{"compound": "HfRh", "space_group": "Pm-3m", "method": "BEEF-vdW", "longitudinal speed of sound [km/s]": 3.99, "transverse speed of sound [km/s]": 1.42, "Debye temperature [K]": 177, "measured": "HfRh (phase not stated): Debye temperature 270 K (calorimetric, annealed 3 h at 1600 °C, low-temperature specific heat)"}
{"compound": "orthorhombic ScGdO₃", "method": "PBE", "remark": "in its own antiferromagnetic order", "magnetic moment [μB per atom]": 0.00}
{"compound": "Ni3Ti-type Pd₃Hf", "method": "HSE06+D3", "formation energy [eV per atom]": -1.05, "measured": "formation enthalpy -354 kJ/mol"}
{"compound": "corundum-type Ta₂Mg₄O₉", "method": "PBE+D3", "remark": "without LO-TO splitting", "highest zone-center phonon [cm⁻¹]": 800, "measured": "highest zone-centre phonon 823 cm⁻¹ (powder, 84 K, Raman scattering)"}
{"compound": "CaCu5-type Ni₅La", "method": "PBEsol", "lattice constant a [Å]": 4.916, "lattice constant c [Å]": 3.920, "measured": "a = 5.017, c = 3.977 Å (CaCu5 type, 298 K)"}
{"compound": "InVO4", "space_group": "Cmcm", "method": "r²SCAN+rVV10", "elastic constant C33 [GPa]": 155, "elastic constant C44 [GPa]": 49.1, "elastic constant C66 [GPa]": 36.1}
{"compound": "Tl₂TeI₆", "space_group": "P2₁/c", "method": "optB86b-vdW", "volume [Å³ per atom]": 40.0, "measured": "volume 40.12 Å³/atom (diffraction)"}
{"compound": "C15 Co₂Ta", "method": "r²SCAN+D3", "magnetic moment [μB per atom]": 1.03}